{"compound": "MnFe2Al4", "space_group": "R-3m", "method": "MS-PBEl", "net spin moment [Bohr magnetons per atom]": 0.0}
{"compound": "Rb2MnBr4", "space_group": "Fmmm", "system": "+2% axial strain along [001] at fixed cross-section", "method": "HSE", "net spin moment [Bohr magnetons per atom]": 0.0}
{"compound": "HfZr2S2Te3Se", "space_group": "Cm", "system": "Cm-type order, 38% pairs of dissimilar atoms", "method": "HISS", "remark": "doubtful", "calculated E_gap [eV]": 0.4}
{"compound": "CuAuInAlTe4", "space_group": "I-4", "system": "ε_biax = +1.6% in the (110) plane", "method": "HISS", "mean atomic volume [Å³ per atom]": 30}
{"compound": "Ti4ZrFe5", "space_group": "P4/mmm", "system": "under an applied pressure of 6 GPa", "method": "r2SCAN+rVV10", "electronic density of states near the Fermi level (within about 0.2 eV) [states/eV per atom]": 0.236}
{"compound": "manganese telluride", "space_group": "P6_3/mmc", "system": "ε_biax = -2% in the (0001) plane", "experiment": "unstrained MnTe (hexagonal NiAs type, P63/mmc): ordered moment = 4.8 μB (for Mn, neutron diffraction)", "method": "r²SCAN", "electronic density of states near the Fermi level (within about 0.2 eV) [states/eV per atom]": 0.047, "largest local spin magnetic moment μ_spin [μB]": 4.096}
{"compound": "YScSe", "space_group": "P4/nmm", "system": "at the lattice parameters of YScTe", "method": "r²SCAN", "elastic stiffness c33 [GPa]": 70.75, "elastic stiffness c44 [GPa]": 33.59, "polycrystalline Poisson's ratio ν (Hill average)": 0.191, "polycrystalline P-wave velocity [km s⁻¹]": 4.002, "polycrystalline shear wave velocity [km s⁻¹]": 2.474, "elastic Debye temperature θD [K]": 277.3}
{"compound": "zirconium monosulfide", "space_group": "P-62m", "method": "MS0", "electronic density of states near the Fermi level (within about 0.2 eV) [states/eV per atom]": 0.268}
{"compound": "Hg2SiTe4", "space_group": "I-42m", "method": "GGA-PBEsol", "formation enthalpy [eV per atom]": -0.1}
{"compound": "HgZn5S5Se", "space_group": "P3m1", "system": "-1.6% [0001] uniaxial strain", "method": "r²SCAN", "mean atomic volume [Å³ per atom]": 21}
{"compound": "InSnO3", "space_group": "P-31m", "method": "DD-r2SCANH", "calculated minimum direct band gap [eV]": 3.221}
{"compound": "Nb5Mo", "space_group": "P4/mmm", "method": "HSE", "calculated E_gap [eV]": 0.0}
{"compound": "CoGaAl2", "space_group": "Cmcm", "system": "-3% biaxial strain in the (010) plane", "method": "r2SCAN+rVV10", "electronic density of states near the Fermi level (within about 0.2 eV) [states/eV per atom]": 0.303, "strain-induced change in total energy [meV atom⁻¹]": 16.71, "average in-plane stress (σxx + σyy)/2 (tensile > 0) [GPa]": -6.922}
{"compound": "LiMgLa2Ru2Si4", "space_group": "C222", "system": "+3% biaxial strain in the (001) plane, other dimensions held", "method": "r²SCAN", "average nearest-neighbor distance ⟨dNN⟩ [Å]": 2.636, "minimum first-shell distance around Mg [Å]": 2.573, "maximum first-shell Mg–neighbour separation r_max [Å]": 2.573}
{"compound": "B6NP5", "space_group": "Pmm2", "system": "ε_biax = +3% in the (001) plane", "method": "TASK", "photon energy at which the absorption coefficient reaches 10 μm⁻¹ [eV]": 3.770, "R(589 nm) [%]": 25.51, "n(589 nm)": 3.040, "optical extinction coefficient at a wavelength of 589 nm": 0.047, "n(193 nm)": 4.394, "optical extinction coefficient at a wavelength of 193 nm": 2.236}
{"compound": "Cd2Hg3S3Se2", "space_group": "R-3m", "method": "r²SCAN", "mean atomic volume [Å³ per atom]": 22}
{"compound": "Ca2LaInS4", "space_group": "P2/m", "system": "-2.4% biaxial strain in the (001) plane", "method": "GGA-PBEsol", "strain-induced change in total energy [meV atom⁻¹]": 6.793, "average in-plane stress (σxx + σyy)/2 (tensile > 0) [GPa]": -1.828}
{"compound": "Mn6C2O", "space_group": "P42/mnm", "method": "PBEsol+DMFT", "maximum PM-phase persistent d-shell moment [μB]": 2.951, "instantaneous d-shell moment (maximum over sites) [μB]": 3.285}
{"compound": "wurtzite-derived beryllium silicon nitride", "system": "ε_biax = -1.5% in the (010) plane", "method": "TASK", "electron effective mass m* [mₑ]": 0.45}
{"compound": "BaSi2", "space_group": "P4332", "experiment": "BaSi2 (phase not stated): band gap = 1.3 eV (indirect, approximate)", "method": "HSE", "calculated E_gap [eV]": 0.4}
{"compound": "Zn2AlNS2", "space_group": "Cmc2_1", "method": "PET-MAD-S 1.6 (machine-learned potential)", "mean atomic volume [Å³ per atom]": 16}
{"compound": "nickel disilicide", "space_group": "Pnnm", "method": "GGA-PBEsol", "electronic density of states near the Fermi level (within about 0.4 eV) [states/eV per atom]": 0.319}
{"compound": "Ga8P4As3Sb", "space_group": "P3m1", "system": "+1% uniaxial strain along [11-20]", "method": "PET-OMAD-S (machine-learned potential)", "mean atomic volume [Å³ per atom]": 22}
{"compound": "SrCaY4O8", "space_group": "F-43m", "system": "-2.4% biaxial strain in the (001) plane", "method": "HSE", "calculated minimum direct band gap [eV]": 5.790}